GeSi₃ (P4̄m2, no. 115), shear strain of +3% between the [100] and [001] directions
functional: OFR2
calculated electronic band gap: 0.31 eV

Sc₂CuO (R3m, no. 160), (0001)-plane biaxial strain: -3%
functional: DFT (PBEsol)
lowest zone-centre optic mode frequency (negative when imaginary): 131.1 1/cm

Co₄IrNi₃ (C222, no. 21)
functional: r2SCAN meta-GGA
net spin moment: 1.31 μB per atom

Co₂B (I4/mcm, no. 140), +1.6% biaxial strain parallel to (001), zero out-of-plane strain
functional: DFT (PBEsol)
remark: without LO-TO splitting
highest-frequency Γ mode without LO–TO splitting: 488 1/cm

AlGa₃P₃Sb (R3m, no. 160)
functional: DFT (PBEsol)
remark: without LO-TO splitting
highest-frequency Γ mode without LO–TO splitting: 408 1/cm

AuBa (R3̄m, no. 166)
functional: DFT (PBEsol)
heat of formation: -0.59 eV per atom

Zn₂Hg₃CdS₆ (P3m1, no. 156)
functional: mBJ
calculated electronic band gap: 1.42 eV

Cd₂CaRb₂O₄ (C2/m, no. 12)
functional: DFT-LDA
heat of formation: -1.93 eV per atom

Y2CuAu (Fm-3m)
functional: HSE06 hybrid DFT
calculated electronic band gap: 0.00 eV

SnGeBi₂Se₅ (R3m, no. 160)
functional: r2SCAN meta-GGA
remark: doubtful: it includes the strain energy of another functional's geometry
heat of formation: -0.33 eV per atom

Cd3HgSe3Te (P3m1)
functional: r2SCAN meta-GGA
heat of formation: -0.59 eV per atom

AlIn₃O₆ (P6̄m2, no. 187), +1.6% axial strain in the [112̄0] direction
functional: r2SCAN meta-GGA
atomic volume: 12.3 Å3/atom

Al₅As₄Sb (I4̄, no. 82)
functional: HSE06 hybrid DFT
calculated minimum vertical band gap: 2.405 eV

Hf₂TiO₆ (P3̄1m, no. 162)
functional: SevenNet-0 (machine-learned potential)
elastic stiffness c44: 125.4 GPa
Voigt-Reuss-Hill Poisson ratio ν_VRH: 0.287
longitudinal sound velocity vl (polycrystalline): 6.502 km s⁻¹
vt (polycrystal): 3.554 km s⁻¹
θD from elastic constants: 519.9 K

Hg₂SbI₂ (P1̄, no. 2)
functional: DFT-LDA
calculated minimum vertical band gap: 1.359 eV

NbMoSe3Te (P3m1)
functional: r²SCAN+D3(BJ)
remark: without LO-TO splitting
highest-frequency Γ mode without LO–TO splitting: 310 1/cm

TiHf₃N₄ (I4/mmm, no. 139)
functional: HSE12s
atomic volume: 11.0 Å3/atom

Ca₂BaS₃ (P3̄m1, no. 164)
functional: r2SCAN meta-GGA
conduction-band effective mass: 0.45 mₑ

AlTe (R3̄m, no. 166), initial space group C2/m
functional: r²SCAN+rVV10
calculated minimum vertical band gap: 1.984 eV

Ca2Zn2O2SeTe (P3m1)
functional: DFT (PBEsol)
remark: doubtful
orientationally averaged electronic relative permittivity εr,∞: 6.093
isotropic average of the lattice thermal conductivity tensor at 300 K: 3.734 W/(m·K)
κ_lat ⊥ c at 300 K: 4.508 W/(m·K)
lattice thermal conductivity parallel to c (300 K): 2.187 W/(m·K)
direction-averaged lattice contribution to the thermal conductivity at 300 K with every element isotopically pure: 3.807 W/(m·K)
mean long-wavelength refractive index: 2.469

Y2NiZn (P4/mmm)
functional: r2SCAN meta-GGA
remark: without LO-TO splitting
highest-frequency Γ mode without LO–TO splitting: 176 1/cm

Li6AgAuO2 (P-6m2)
functional: HSE06 hybrid DFT
atomic volume: 15.6 Å3/atom

CaLu2O4 (Cmcm)
functional: DFT (PBEsol)
atomic volume: 13.1 Å3/atom
measured: CaLu2O4 (Pnma): volume 13.29 Å³/atom (diffraction)

α-Sr2VO4 (I4/mmm), +1.6% biaxial strain in the (100) plane
functional: r²SCAN+D3(BJ)-ATM
atomic volume: 13.3 Å3/atom
measured: unstrained Sr2VO4 (I4/mmm): volume 13.22 Å³/atom (diffraction)

InHg₂AgS₄ (Cm, no. 8)
functional: DFT-LDA
heat of formation: -0.38 eV per atom

RbCl₂F (P4/mmm, no. 123), +0.5% axial strain in the [100] direction
functional: HSE06 hybrid DFT
atomic volume: 28.0 Å3/atom

SnPb3S3Se (Cm)
functional: AM05
remark: doubtful: the cell and its end members may not have kept one structure
Pb₄S₃Se–Sn₄S₃Se mixing energy (C2/m endmembers as reference): 4.446 meV/atom

SnGaCa₄ (P4/mmm, no. 123)
functional: r2SCAN meta-GGA
ρλ along the c-axis: 77.91 10⁻¹⁶ Ω m²

Mg₂Hg₂Se₃Te (P4̄m2, no. 115)
functional: TASK
conduction-band effective mass: 0.16 mₑ

LiBeAs (P4/nmm)
functional: DFT (PBEsol)
remark: without LO-TO splitting
highest-frequency Γ mode without LO–TO splitting: 565 1/cm

ZnLiAs (R3̄m, no. 166)
functional: rVV10
conduction-band effective mass: 0.05 mₑ

Al₂Ga₂PAs₃ (P3m1, no. 156)
functional: PET-MAD-S 1.6 (machine-learned potential)
isotropic average of the lattice thermal conductivity tensor at 300 K: 31.48 W/(m·K)
κ_lat ⊥ c at 300 K: 37.33 W/(m·K)
lattice thermal conductivity parallel to c (300 K): 19.78 W/(m·K)
direction-averaged lattice contribution to the thermal conductivity at 300 K with every element isotopically pure: 31.91 W/(m·K)